First-principles data

compound; symmetry; system; method; remark; result; experiment
Tl3MoF6; P21/c; -; r2SCAN+U; -; "ρ 7.06 g/cm3; formation energy with respect to competing phases -5 meV per atom"; -
Mg2SnS4; Cmmm; -; HSE06; -; calculated direct band gap 2.24 eV; Mg2SnS4 (orthorhombic, Pnma): band gap 2.05 eV (approximate)
rhombohedral CuCrS₂; R3̄m; -; HSE06; -; calculated direct band gap 2.73 eV; CuCrS2 (R3m): smallest direct gap 1.21 eV (nanostructure, UV-vis-NIR absorption)
hexagonal Ca₂CuZn₂P₃; P6₃/mmc; -; r2SCAN; -; ΔHf -0.91 eV per atom; -
D019 ZrNi₃; -; -; r2SCAN; -; atomic volume 12.8 Å³/atom; volume 13.13 Å³/atom (diffraction)
trigonal Nb₂CH; P3m1; -; r2SCAN; -; "ρ 7.40 g/cm3; formation energy with respect to competing phases -32 meV per atom; atomisation energy per atom 6.27 eV per atom; N(EF) 0.28 per eV per atom"; -
tetragonal RhIrTeO₆; P4₂nm; -; HSE06; -; "calculated direct band gap 1.29 eV; ρ 8.82 g/cm3; formation energy with respect to competing phases 43 meV per atom"; -
monoclinic CuHg₃O₄; C2/c; -; r2SCAN+U; without scattering by spins; "lattice thermal conductivity along the a axis at room temperature from the Boltzmann transport equation with r2SCAN+U 2.10 W m⁻¹ K⁻¹; b-axis κL at room temperature from the phonon BTE with r2SCAN+U 1.68 W m⁻¹ K⁻¹; lattice thermal conductivity along the c axis at room temperature (BTE, r2SCAN+U) 4.30 W m⁻¹ K⁻¹; lattice thermal conductivity along the most conductive direction at room temperature (BTE, r2SCAN+U) 4.37 W m⁻¹ K⁻¹; r2SCAN+U BTE mean phonon thermal conductivity at room temperature neglecting phonon-isotope scattering 2.71 W m⁻¹ K⁻¹"; -
Co4Mn19Se14; P-4m2; -; r2SCAN; -; "modulus of elasticity in shear 22 GPa; E 58 GPa"; -
cubic ScZr₃N₄; Pm3̄m; -; linear response in r2SCAN; -; λ 0.60; -
triclinic Dy₄Mg₂ZrGeO₁₂; P1̄; gap: G0W0; derived from HSE06, and from the Bethe-Salpeter equation (on r2SCAN's bands, from G0W0's gap), with any spin-orbit correction; -; lowest bright exciton energy (incl. any SOC shift) 6.03 eV; -
tetragonal SrAgAl₃; I4mm; spin-orbit: if heavy; r2SCAN; -; ρ(300 K) for 8 nm × 8 nm wire (r2SCAN, SOC-corrected where applicable) 25.8 micro-ohm cm; -
tetragonal CuAu₂TaTe₄; P4̄2m; temperature: 600, bands: hse06, carriers: holes, doping: 19; strained cells' stresses (r2SCAN); -; longitudinal modulus M passed to AMSET 57 GPa; -
orthorhombic DyMgB₄; Cmmm; -; phonons alone in r2SCAN, at 300 K; -; r2SCAN electron mean free path at room temperature 21.4 nm; -
trigonal CaSn₂S₂; P3̄m1; -; r2SCAN+rVV10; -; ΔHf -1.07 eV per atom; -
tetragonal Cu₃Zn₃In; I4mm; -; G0W0@r2SCAN; -; "G0W0 quasiparticle lifetime of electrons 2 eV above the Fermi level 17.1 fs; electron λ_inel (2 eV, G₀W₀) 21.3 nm; electron λ_inel (5 eV, G₀W₀) 4.7 nm; G0W0 hole lifetime at 2 eV 18.8 fs; hole IMFP at 2 eV (G0W0) 13.1 nm"; -
NaZnMoO4(OH); Pnma; -; r2SCAN+rVV10; -; "modulus of elasticity in shear 24 GPa; E 65 GPa"; -
monoclinic RbAsP₂O₇; C2; -; HSE06; -; calculated E_gap 6.32 eV; -
rhombohedral Ca₂Cu₃Zn₈Al₆; R3̄m; -; PBEsol; -; "ρ 5.36 g/cm3; N(EF) 0.23 per eV per atom"; -
monoclinic B₂₅C₆N₂₅; Pm; -; HSE06; -; calculated E_gap 3.50 eV; -
cubic NaCaCu₂H₆; Fm3̄m; spin-orbit: if heavy; r2SCAN; -; ρ(300 K) for 8 nm × 8 nm wire (r2SCAN, SOC-corrected where applicable) 18.3 micro-ohm cm; -
monoclinic Mg₄HfS₆; C2/m; temperature: 300; Boltzmann equation in PET-MAD, on a structure that the potential relaxed and DFT didn't; -; "fractional contribution of the wave-like channel to κph at room temperature from the BTE using a machine-learning potential (MLP) 13.00 %; proportion of heat-carrying phonon scattering due to 4-phonon interactions at room temperature (Peierls-Boltzmann equation, machine-learning force field) 6.0 %; phonon MFP at 50% of cumulative κL at room temperature from the Boltzmann transport equation with an MLIP 29.8 nm; lattice contribution to the a-axis thermal conductivity at room temperature (MLFF + BTE) 2.76 W m⁻¹ K⁻¹; lattice thermal conductivity along the b axis at room temperature from the Boltzmann transport equation with a machine-learning potential 3.42 W m⁻¹ K⁻¹; lattice thermal conductivity along [001] at room temperature obtained by solving the BTE with MLIP force constants 2.94 W m⁻¹ K⁻¹"; -
rhombohedral Na₆Ni₃Si₃₄; R3̄m; temperature: 300; HSE06; -; "τ_4ph⁻¹/τ_tot⁻¹ for heat-carrying phonons at room temperature (HSE06, Boltzmann equation) 11.0 %; Λ50 at room temperature (phonon BTE, HSE06) 165.3 nm"; -
tetragonal Li₃MgCu₂Si₂; P4̄m2; -; r2SCAN; -; "photon-energy span of the optically clear window above the lowest-lying plasmon mode 0.46 eV; hyperbolic bandwidth 0.00 eV; C*ab 17; L* 65; a* (redness/greenness) -6; b* color value (+ yellow, − blue) -15"; -
rhombohedral Ca₃MgTeSeBr₄; R3m; -; HSE06+D3; -; formation energy with respect to competing phases 27 meV per atom; -
tetragonal LaGa₆; P4/mmm; -; r2SCAN; -; magnetic moment 0.00 Bohr magnetons per atom; -
rock salt SnP; Fm3̄m; -; r2SCAN; -; atomic volume 21.4 Å³/atom; -
rhombohedral La₂O₃; R3̄c; temperature: 300; HSE06; -; lattice thermal cond. κ_latt ∥ c (T = 300 K, HSE06, Boltzmann eq.) 4.79 W m⁻¹ K⁻¹; -
W2OsN; P-6m2; -; r2SCAN; -; "ρ 18.91 g/cm3; formation energy with respect to competing phases -38 meV per atom; atomisation energy per atom 7.51 eV per atom; N(EF) 0.34 per eV per atom"; -
orthorhombic MgBe₂S₃; Cmc2₁; temperature: 300, mass of: Mg, mass: 65.4; Boltzmann equation in r2SCAN, with Mg's mass set to 65.4; -; "Tr(κph)/3 at room temperature from the phonon Boltzmann equation at the r2SCAN level, with one atomic species assigned a different mass 16.40 W m⁻¹ K⁻¹; maximum directional κL at room temperature from the r2SCAN phonon Boltzmann transport equation with one element's mass modified 17.73 W m⁻¹ K⁻¹; κ_lat along the lowest-conductivity axis (T = 300 K, BTE, r²SCAN, mass of one atomic species changed) 14.94 W m⁻¹ K⁻¹; ratio of κph along the most conductive direction to that along the least conductive at room temperature with one element assigned a different mass (Boltzmann transport, r²SCAN meta-GGA) 1.19; direction-averaged κL at room temperature without isotope scattering (r2SCAN phonon BTE, modified atomic mass for one element) 17.06 W m⁻¹ K⁻¹; r²SCAN BTE mode-averaged phonon linewidth normalized by frequency at room temperature with mass substitution on one element 0.76 %"; -
cubic V₃PtN; Pm3̄m; -; r2SCAN; -; compression modulus 226 GPa; -
orthorhombic RuI₃; Pmmn; -; r2SCAN+rVV10 with independent particles and HSE06's gap, where absorption reaches 1 per μm; by direct transitions alone, 0.05 eV above the indirect gap; absorption onset (α = 1 μm⁻¹) 1.08 eV; -